Calculated properties

At the DFT-HSE06 level, BaHOBr [P3m1] shows a calculated energy gap of 5.39 eV. At the HSE06+D3(BJ) level, 4H-tin disulfide (-3.6% [11-20] uniaxial strain, lateral dimensions fixed) shows a calculated energy gap of 1.91 eV. In the lab, unstrained SnS2 (4-layer polytype, P63mc) shows a band gap of 2.22 eV (optical absorption). At the DFT (LDA) level, tetragonal SrTiO3 [I4/mcm] (+2% uniaxial strain along [100]) shows a calculated energy gap of 1.75 eV. When unstrained SrTiO3 (perovskite, I4/mcm) is measured, the band gap is 3.26 eV (single crystal, 3 K, optical absorption). At the DFT-HSE06 level, Ba2LaTaO6 [R-3] shows a calculated energy gap of 5.19 eV. According to HSEsol, Ir2CuAl [P4/mmm] has a calculated energy gap of 0.00 eV. According to DFT-HSE06, NiCu [P-6m2] has a calculated energy gap of 0.00 eV. According to DFT-HSE06, Al2B3P5 [Imm2] has a calculated energy gap of 0.88 eV. According to DFT-HSE06, ordered Sc0.25Ga0.25Al0.5N [P3m1] (-0.5% strain applied along the [0001] axis) has a calculated energy gap of 4.12 eV.